First-principles data

crystal	space group	system	functional	remark	theoretical electronic band gap [eV]	expt.
LaCN$_2$Cl	No. 11	+4.5% biaxial strain in the (001) plane	DFT-HSE06	-	4.60	-
MnGeN$_2$	No. 156	-1% biaxial strain in the (0001) plane	DFT-PBEsol	not the ground state	0.00	unstrained MnGeN2 (Pna21): band gap 2.5 eV (powder, diffuse reflectance)
MoSSe	No. 187	-	GLLB-SC	-	0.96	MoSSe (Janus 1H monolayer, P3m1): optical gap 1.75 eV (monolayer, 77 K, photoluminescence)
SrCaZr2O6	P4mm	-	DFT-r2SCAN	-	3.82	-
MgZnSe2	R3m	+1.5% uniaxial strain along [11-20], other dimensions held	DFT-PBEsol	-	1.48	-
ZnBi2Te4	-	sheet, +1.2% biaxial strain in its plane	revPBE	-	0.71	-
Li2PtC2	P-3m1	-	DFT-r2SCAN	doubtful: so small a gap may close between the k-points	0.06	-
Ca7La	P-6m2	-1% biaxial strain in the (0001) plane	DFT-PBEsol	-	0.00	-
ordered Sn$_{0.2}$Si$_{0.3}$Ge$_{0.5}$	No. 119	-	DFT-HSE06	-	0.68	-
HfZn$_2$SiO$_6$	No. 146	-	DFT-PBE	-	3.56	-
La$_2$Sb	No. 139	on the lattice of Ca2Sb	LDA (VWN)	-	0.00	unstrained La2Sb (I4/mmm): band gap 0 eV (a metal, no gap)
greenockite (CdS)	-	-	DFT (LDA)	-	0.93	band gap 2.45 eV (wurtzite, direct)